{"compound": "Ga3InN3Sb", "space_group": "#25", "method": "PET-OMat-S (machine-learned potential)", "volume [Å3/atom]": 16.0}
{"compound": "AgInMnPd", "space_group": "#216", "method": "DFT (PBE)", "volume [Å3/atom]": 17.2}
{"compound": "NbO4Ti", "space_group": "#65", "system": "+3% uniaxial deformation along [001], cell otherwise fixed", "method": "DFT (PBE)", "computed band gap Eg [eV]": 0.00}
{"compound": "Ga2InN3", "space_group": "#146", "system": "under biaxial strain of +2.4% in the (0001) plane", "method": "DFT (PBE)", "electron effective mass [m0]": 0.07}
{"compound": "CdHgMg3Se5", "space_group": "#44", "method": "PET-MAD-S 1.6 (machine-learned potential)", "B0 [GPa]": 47}
{"compound": "1T-S2Ti", "system": "under biaxial strain of -1% in the (0001) plane", "method": "HSE06 hybrid DFT", "remark": "doubtful: the step to a band edge, which was taken from another method's bands, may not hold here", "computed band gap Eg [eV]": 0.43, "observed": "S2Ti (P-3m1): band gap 0.3 eV (give or take 0.1, an indirect gap, at an unstated temperature, by angle-resolved photoemission, on a nearly stoichiometric sample)"}
{"compound": "wurtzite MgTe", "space_group": "#186", "method": "DFT (PBEsol)", "remark": "doubtful", "volume [Å3/atom]": 33.4, "observed": "volume 33.00 Å³/atom (diffraction)"}
{"compound": "Al4MgO8Zn", "space_group": "#216", "system": "under biaxial strain of +3.6% in the (001) plane", "method": "DFT (PBE)", "strain energy per atom [meV atom⁻¹]": 18.09, "mean biaxial stress (tension positive) [GPa]": 8.118}
{"compound": "IIn", "system": "freestanding sheet", "method": "PW91", "computed band gap Eg [eV]": 2.08}
{"compound": "CeP2Pd2", "space_group": "#139", "method": "DFT (PBE)", "remark": "without LO-TO splitting", "highest-frequency Γ mode without LO–TO splitting [1/cm]": 399}
{"compound": "cubic FeSbV", "method": "r2SCAN meta-GGA", "formation energy from the elements [eV/atom]": -0.12}
{"compound": "C3Pb2Si3Sn2", "space_group": "#156", "method": "rev-vdW-DF2", "volume [Å3/atom]": 18.7}
{"compound": "AlGaIn4P6", "space_group": "#8", "system": "+3% uniaxial deformation along [100], cell otherwise fixed", "method": "DFT (PBE)", "computed min. direct gap [eV]": 0.560}
{"compound": "AsNa3", "space_group": "#194", "method": "PBE0", "computed band gap Eg [eV]": 1.40}
{"compound": "Ga2O5Si", "space_group": "#58", "system": "+1% biaxial (010) strain at constant perpendicular cell length", "method": "DFT (PBE)", "average nearest-neighbor distance [angstrom]": 1.753, "shortest center-to-vertex distance in the O coordination polyhedron [angstrom]": 1.652, "d_max from O to its first coordination shell [angstrom]": 1.917}
{"compound": "PtRu9", "space_group": "#187", "system": "under biaxial strain of -0.5% in the (10-10) plane", "method": "DFT (PBEsol)", "average DOS within approximately ±0.2 eV of the Fermi level [states/eV per atom]": 0.844, "strain energy per atom [meV atom⁻¹]": 1.462, "mean biaxial stress (tension positive) [GPa]": -3.477}